DFT results

GaSnSe3 (space group #162) by HISS => theoretical lowest direct bandgap 1.289 eV
SiO2 (silicon dioxide) (space group #33) by DFT-r2SCAN => theoretical lowest direct bandgap 6.438 eV; vs measured: SiO2 (P42/mnm): optical gap = 8.75 eV (single crystal, 290 K, optical absorption threshold)
TiIrZnAl (space group #216) by DFT-HSE06 => theoretical lowest direct bandgap 1.399 eV
Mg2ZnSeTe2 (space group I-4m2) by DFT (LDA) => theoretical lowest direct bandgap 1.481 eV
PbHg2ZnTe4 (space group #25) by DFT-HSE06 => theoretical lowest direct bandgap 1.285 eV, orientationally averaged effective hole mass (harmonic average) 0.632 m₀
HfSnPtSe6 (space group #8) by DFT-r2SCAN => theoretical lowest direct bandgap 1.303 eV
NaInP2Se3S3 (space group P1), on the lattice of NaAlP2Se3S3 by r2SCAN+D3(BJ) => theoretical lowest direct bandgap 2.324 eV
Sc3Tl2InSe6 (space group #12) by DFT-r2SCAN => theoretical lowest direct bandgap 1.165 eV
bct silicon (space group #139), under 6 GPa by DFT-HSE06 => theoretical lowest direct bandgap 0.795 eV; vs measured: Si (Fd-3m) at ambient pressure: smallest direct gap = 3.4 eV (300 K)
LuGeTe3 (space group P-31m) by HSE06+D3(BJ) => theoretical lowest direct bandgap 1.329 eV, orientationally averaged effective hole mass (harmonic average) 0.278 m₀
stannite copper cadmium germanium selenide by DFT-HSE06 => theoretical lowest direct bandgap 0.873 eV; vs measured: band gap = 1.29 eV (300 K)
Cd2Zn3STe4 (space group R3m) by DFT-HSE06 => theoretical lowest direct bandgap 1.057 eV, orientationally averaged effective hole mass (harmonic average) 0.276 m₀